Bi2Si3O9 (P63/m, No. 176), substitutional niobium impurity at the bismuth site (NbBi), 1 out of 4; RS-DDH (remark: doubtful: the run may have ended in a false, metastable or unconverged electronic or spin state); calculated largest Eg near the Fermi energy: 2.436 eV; calculated ε(lowest unoccupied) − ε(highest occupied): 0.000 eV
AuLaBaTe3 (P21/m, No. 11), neutral tellurium vacancy (VTe) (next to 2 Ba and 3 La), supercell of 24 atoms; HSE06 (remark: doubtful: the moment doesn't fit the electron count, so bands are partly filled on this k-mesh); calculated largest Eg near the Fermi energy: 0.520 eV; calculated ε(lowest unoccupied) − ε(highest occupied): 0.000 eV; total spin magnetic moment of the cell: 1.25 Bohr magnetons; maximum local spin moment: 0.106 Bohr magnetons
SiSb4Te7 (P-3m1, No. 164), substitutional phosphorus impurity at the tellurium site (PTe) (site 4 of 4), 1 out of 28; HSE06; calculated largest Eg near the Fermi energy: 0.436 eV; calculated ε(lowest unoccupied) − ε(highest occupied): 0.000 eV
AlMnSi (Pnma, No. 62), substitutional indium impurity at the aluminum site (InAl), 1 out of 8; HSE06 (remark: doubtful: the k-points may have missed a band edge, or a crossing of bands); calculated largest Eg near the Fermi energy: 1.900 eV; calculated ε(lowest unoccupied) − ε(highest occupied): 1.900 eV
Rh2O3(II)-type Al2O3, substitutional zinc impurity at the aluminum site (ZnAl), 1 out of 16; PBEsol (remark: doubtful: the cell isn't fully relaxed); calculated largest Eg near the Fermi energy: 4.940 eV; calculated ε(lowest unoccupied) − ε(highest occupied): 0.000 eV; vs measured: undoped Al2O3 (phase not stated): band gap = 9.0 eV (bulk)
CdCaRb2F6 (Fm-3m, No. 225), substitutional mercury impurity at the cadmium site (HgCd), 1 out of 4; r2SCAN; calculated largest Eg near the Fermi energy: 4.401 eV; calculated ε(lowest unoccupied) − ε(highest occupied): 4.401 eV
CaCsAt3 (P63/mmc, No. 194), substitutional barium impurity at the cesium site (BaCs), 1 out of 6; SCAN+rVV10 (remark: doubtful: the moment doesn't fit the electron count, so bands are partly filled on this k-mesh); calculated largest Eg near the Fermi energy: 2.880 eV; calculated ε(lowest unoccupied) − ε(highest occupied): 0.000 eV
wolframite-type MoNiO4; HISS (remark: not the ground state); calculated largest Eg near the Fermi energy: 3.516 eV; calculated ε(lowest unoccupied) − ε(highest occupied): 3.516 eV; maximum local spin moment: 1.761 Bohr magnetons; vs measured: band gap = 1.7 eV (polycrystal, 295 K, optical reflectance edge); MoNiO4 (C2/m): ordered moment = 1.45 μB (for Ni, 1.5 K, neutron powder diffraction)